First-principles data

## Ti₂PdPt [Pmm2]
GGA-PBEsol results
atomic volume: 15.1 Å³/atom

## stishovite (silicon(IV) oxide)
AM05 results
theoretical band gap Eg: 5.33 eV
experiment: optical gap = 8.75 eV (single crystal, 290 K, optical absorption threshold)

## MgCd2Se2Te [P3m1]
DFT-LDA results
direction-averaged hole mass mh (harmonic mean): 0.208 m_e

## ordered Sr₀.₅Ca₀.₅TiO₃ [I4mm]
MACE-MPA-0 (machine-learned potential) results
atomic volume: 12.2 Å³/atom

## MgSnSSe [R3m], cell parameters taken from MgPbSSe
HSE results
theoretical band gap Eg: 0.95 eV

## GaAl2 [P-3m1], +1.5% shear strain between [1-100] and [0001]
DFT-LDA results
electronic density of states near the Fermi level (within about 0.2 eV): 0.380 states/eV per atom

## Ni6SbTe2 [I4mm]
r²SCAN results
theoretical band gap Eg: 0.00 eV

## ordered GaTe₀.₂₅Se₀.₃₇₅S₀.₃₇₅ [P3m1]
PBE+D3(BJ) results
calculated density: 4.785 g/cm^3
mean nearest-neighbour (NN) spacing: 2.461 Å
unit cell dimension a: 3.797 Å
unit-cell parameter c: 31.86 Å
average distance from the Ga site to its 4 nearest neighbors: 2.480 Å

## wolframite nickel tungsten oxide, (100) biaxial strain, ε = -2%
PET-OMat-S (machine-learned potential) results
E(ε) − E(0): 7.203 meV atom⁻¹
average in-plane stress (tensile positive): -5.197 GPa

## CdSn₂O₃ [P4/nmm]
rev-vdW-DF2 results
electronic density of states near the Fermi level (within about 0.4 eV): 0.207 states/eV per atom

## KPb2PCl2 [P-6m2]
GGA-PBE results
conduction-band effective mass: 0.59 m_e

## Mg₂TiMnO₆ [P4/mmm]
DFT-LDA results
remark: not the ground state
calculated density: 4.042 g/cm^3
mean nearest-neighbour (NN) spacing: 1.970 Å
unit cell dimension a: 3.713 Å
unit-cell parameter c: 7.373 Å
average distance from the Mg site to its 12 nearest neighbors: 2.620 Å